zinc-blende aluminum monophosphide (F-43m) by DFT-LDA => calculated band gap 1.54 eV; vs experiment: band gap = 2.5 eV
infinite-layer CaCuO2 by PW91 => density of states within about 0.2 eV of the Fermi level 0.174 states/eV per atom, mean Fermi velocity 6.733 10⁵ m/s